DFT results

Measurements on MnO2 (P42/mnm) find an ordered moment of 2.34 μB (for Mn). Within DFT (PBEsol), beta-MnO2 (P42/mnm) is found to have a DOS within ~0.4 eV of EF of 0.267 states/eV per atom and a largest single-site spin moment (m_max) of 2.136 μ_B.
TaWMoAsP2 (Cm) was studied in RPBE, where its DOS within ~0.4 eV of EF equals 0.415 states/eV per atom.
Within PBE+D3(BJ), W2V2S7Te (P3m1) is found to have a DOS within ~0.4 eV of EF of 0.381 states/eV per atom, an electron spin polarization in an energy window around EF of -24.66 % and a largest single-site spin moment (m_max) of 0.768 μ_B.
SnTe2 (Pa-3) was studied in DFT (PBEsol), where its DOS within ~0.4 eV of EF equals 0.510 states/eV per atom.